{"compound": "monoclinic barium selenite", "space_group": "P21/c", "method": "PBE", "volume [A^3/atom]": 19}
{"compound": "rhombohedral Li2MnVF6", "space_group": "R3", "method": "r2SCAN+U", "volume [A^3/atom]": 11}
{"compound": "monoclinic BaBeSi2O6", "space_group": "P21", "method": "r²SCAN", "volume [A^3/atom]": 12}
{"compound": "Cs3TlMo2O8", "space_group": "P-3m1", "method": "r²SCAN", "volume [A^3/atom]": 23}
{"compound": "rhombohedral BaPb2As2", "space_group": "R-3m", "method": "r2SCAN+rVV10", "volume [A^3/atom]": 32}
{"compound": "Cs2MnVBr6", "space_group": "Fm-3m", "method": "PBE", "volume [A^3/atom]": 31}
{"compound": "MnI2", "space_group": "Pnnm", "method": "r2SCAN+U+rVV10", "volume [A^3/atom]": 34}
{"compound": "triclinic AgVF8", "space_group": "P-1", "method": "r2SCAN+U", "volume [A^3/atom]": 13}
{"compound": "MgCo6P4", "space_group": "I4/mmm", "experiment": "MgCo6P4 (P-6m2): volume = 11.62 Å³/atom (diffraction)", "method": "r²SCAN", "volume [A^3/atom]": 12}
{"compound": "hexagonal Cs2NaP", "space_group": "P63/mmc", "method": "r²SCAN", "volume [A^3/atom]": 39}
{"compound": "orthorhombic lithium sulfocyanate", "space_group": "Pnma", "method": "PBE", "volume [A^3/atom]": 16}
{"compound": "RbCuWS4", "space_group": "I-4", "method": "r2SCAN+rVV10", "volume [A^3/atom]": 25}
{"compound": "PbCuO2", "space_group": "Imma", "method": "r²SCAN", "volume [A^3/atom]": 14}
{"compound": "orthorhombic CrSnF8", "space_group": "Cmmm", "method": "r2SCAN+rVV10", "volume [A^3/atom]": 12}
{"compound": "Ba4CuO6", "space_group": "I4/mmm", "method": "r²SCAN", "volume [A^3/atom]": 17}
{"compound": "tetragonal lead bromoiodide", "space_group": "I4/m", "method": "PBE", "volume [A^3/atom]": 49}
{"compound": "LiMgRh2B", "space_group": "P4/mbm", "method": "PBE", "volume [A^3/atom]": 13}
{"compound": "Ra2P2PoS5", "space_group": "P-1", "method": "r2SCAN+D4", "volume [A^3/atom]": 29}
{"compound": "triclinic Fe11O16", "space_group": "P1", "method": "r2SCAN+U", "volume [A^3/atom]": 11}
{"compound": "orthorhombic Cs2PbO3", "space_group": "Cmc21", "method": "PBE", "volume [A^3/atom]": 24}
{"compound": "rhombohedral Ti6PbBi3", "space_group": "R3m", "method": "r²SCAN", "volume [A^3/atom]": 21}
{"compound": "orthorhombic La4BiO4Br", "space_group": "Cmmm", "method": "r2SCAN+rVV10", "volume [A^3/atom]": 22}
{"compound": "monoclinic AuSiAs", "space_group": "Cc", "method": "r2SCAN+rVV10", "volume [A^3/atom]": 20}
{"compound": "rhombohedral sodium orthothioborate", "space_group": "R-3c", "experiment": "Na3BS3 (C2/c): volume = 20.90 Å³/atom (diffraction)", "method": "PBE", "volume [A^3/atom]": 23}